Calculated properties

[PBEsol] Ti2Te3 (R-3): volume = 24 Å³/atom
[PBEsol] tetragonal TaS2 (P42/mnm): volume = 20 Å³/atom; vs experiment: TaS2 (Fmm2): volume = 35.06 Å³/atom (diffraction)
[LDA] SrPdMnGe2 (I-4m2): volume = 18 Å³/atom
[PBEsol] monoclinic In2HfBr2I4 (C2/m), +3% biaxial strain in the (100) plane: volume = 37 Å³/atom